First-principles data

Calculations on fcc titanium with r2SCAN yield a density of states within about 0.2 eV of the Fermi level of 1.516 states/eV per atom and a mean Fermi velocity of 3.494 10⁵ m/s.
With r2SCAN, we obtain for WVC2 (P-6m2) a density of states at the Fermi level of 0.506 states/eV per atom and a mean Fermi velocity of 4.935 10⁵ m/s.
Calculations on CuPdCo (P-3m1) with EAM (force field) yield a lowest optical phonon at the zone centre (negative if imaginary) of 45.39 cm⁻¹.
With MACE-MPA-0 (machine-learned potential), we obtain for GaSc2Y2N5 (R3m) a bulk modulus of 178 GPa.
Calculations on Ti2Ta2CN (Pm) (constrained to the Hf2Ti2CN lattice) with PBE yield a density of states within about 0.2 eV of the Fermi level of 0.512 states/eV per atom.
With LDA, we obtain for a nanosheet of TiSSe a mean distance to the nearest neighbour of 2.421 Å, a height between the outermost atoms of 2.962 Å, a lattice constant a of 3.373 Å and a mean distance from the Ti site to its 6 nearest neighbours of 2.449 Å.
Calculations on B1 calcium selenide (strained +2.25% in shear between [001] and [110]) with PBEsol yield a mean distance to the nearest neighbour of 2.938 Å, a shortest distance from Ca to its first shell of neighbours of 2.938 Å and a longest distance from Ca to its first shell of neighbours of 2.938 Å.
Measurements on unstrained ReO3 (Pm-3m) find a volume of 13.02 Å³/atom (diffraction). With RPBE, we obtain for rhenium trioxide (P6322) (+3% isotropic strain within the (0001) plane) a volume of 12.5 Å³/atom.
Calculations on ZrO2 (P42/nmc) (+2% uniaxial strain along [001]) with PBEsol yield a lowest optical phonon at the zone centre (negative if imaginary) of 97.71 cm⁻¹.
With PET-OMat-S+D3(BJ) (machine-learned potential), we obtain for Sc2YN3 (P-3m1) (under uniaxial strain of -2% in the [0001] direction) (remark: without LO-TO splitting) a highest zone-center phonon frequency of 628 cm-1.
Calculations on cubic SrTiO3 (Pm-3m) (+1% biaxial strain in the (001) plane) with PBE yield an energy relative to the unstrained cell of 2.374 meV/atom and a mean in-plane stress, positive in tension of 3.314 GPa.
Calculations on Cu2ZrP2 (P-3m1) with PBEsol yield a density of states within about 0.2 eV of the Fermi level of 0.143 states/eV per atom.